crystal & space group & system & method & remark & result & measured \\
\hline
tetragonal SrCu2O2 & I41/amd & -1% [001] uniaxial strain & PBEsol & - & volume per atom 14.3 Å^3/atom & - \\
SrPbHg2O2S2 & P3m1 & - & r²SCAN+rVV10 & - & volume per atom 21.6 Å^3/atom & - \\
Be8SeO7 & P3m1 & - & PET-OMAD-S (machine-learned potential) & - & K0 178 GPa & - \\
cubic CoNi7 & Fm-3m & - & TM & - & volume per atom 10.5 Å^3/atom & - \\
tetragonal Ta2W2Ti & I4mm & - & HSE12s & - & calculated VBM–CBM gap 0.00 eV & - \\
cubic KTlGeCl6 & F-43m & - & PBEsol & - & volume per atom 25.0 Å^3/atom & - \\
K2NiF4-type dicalcium silicate & I4/mmm & - & TM & - & volume per atom 10.7 Å^3/atom & Ca2SiO4 (P21/c): volume = 12.36 Å³/atom (diffraction) \\
orthorhombic BeCd2O3 & Imm2 & -2.4% biaxial strain in (001), no Poisson relaxation & HSE06 & - & nearest-neighbor distance averaged over all atoms 1.806 Å; minimum first-shell coordination distance d_min of O 1.596 Å; maximum first-shell bond length around oxygen 1.774 Å & - \\
VAl2F4 & I4/mmm & on the lattice of VTl2F4 & PBEsol & - & mean Al-site bond distance (CN = 9) 2.947 Å & - \\
monoclinic HfTe2S & P21/m & - & r²SCAN+D3(BJ) & - & calculated VBM–CBM gap 0.00 eV & - \\
trigonal Sr3TiAl2O9 & P-3m1 & - & PBEsol & - & C33 303.6 GPa; C44 97.68 GPa; polycrystalline Poisson's ratio ν (Hill average) 0.255; speed of sound (longitudinal, polycrystalline) 7.721 km s⁻¹; polycrystalline transverse sound velocity 4.426 km s⁻¹; Debye temperature from elastic constants 654.8 K & - \\
tetragonal ordered Si0.5Ge0.5 & P-4m2 & +1% [100] uniaxial strain & LDA & - & calculated VBM–CBM gap 0.19 eV & Si0.5Ge0.5 (alloy, amorphous): optical gap = 1.45 eV (film, hydrogenated a-Si,Ge:H, about 50 at.% Ge, glow discharge, Tauc plot) \\
orthorhombic bismuth selenide & Pnma & - & r²SCAN+D3(BJ) & - & highest Gamma-point phonon wavenumber of the calculated cell 194.4 cm⁻¹ & - \\
rhombohedral LaLiSTe & R-3m & +1.5% biaxial strain in (10-10), no Poisson relaxation & HSE12s & - & calculated VBM–CBM gap 2.80 eV & - \\
tetragonal BeZnTe2 & I-42d & - & HSE06 & - & volume per atom 25.4 Å^3/atom & - \\
hexagonal ordered W0.5Mo0.5Si & P-6m2 & - & SCAN & - & calculated VBM–CBM gap 0.00 eV & - \\
tetragonal BaZn & P4/mmm & - & HSE06 & - & DOS within ~0.4 eV of EF 0.718 states/eV per atom & - \\
orthorhombic MnCoRuSn & Pmmm & - & PBEsol & - & net magnetization 1.01 μB per atom & - \\
tetragonal Ni7Al & I4/mmm & - & HSE06 & - & DOS within ~0.2 eV of EF 0.263 states/eV per atom; near-EF spin polarization -4.70 %; maximum atom-resolved spin moment 1.004 μ_B & - \\
orthorhombic PdSbAs & Pmn21 & - & HISS & without LO-TO splitting & highest-frequency Γ mode without LO–TO splitting 243 cm⁻¹ & - \\
cubic Ti3PtN & Pm-3m & - & PBEsol & - & K0 219 GPa & - \\
hexagonal Al3PAs2 & P63mc & -3% [1-100] uniaxial strain & HSE06 & - & calculated VBM–CBM gap 1.94 eV & - \\
rhombohedral TiNbCN & R-3m & - & r2SCAN & - & volume per atom 10.4 Å^3/atom & - \\
tetragonal Cs2HgTe2 & I4/mmm & - & PBEsol+D3(BJ) & - & volume per atom 50.1 Å^3/atom & - \\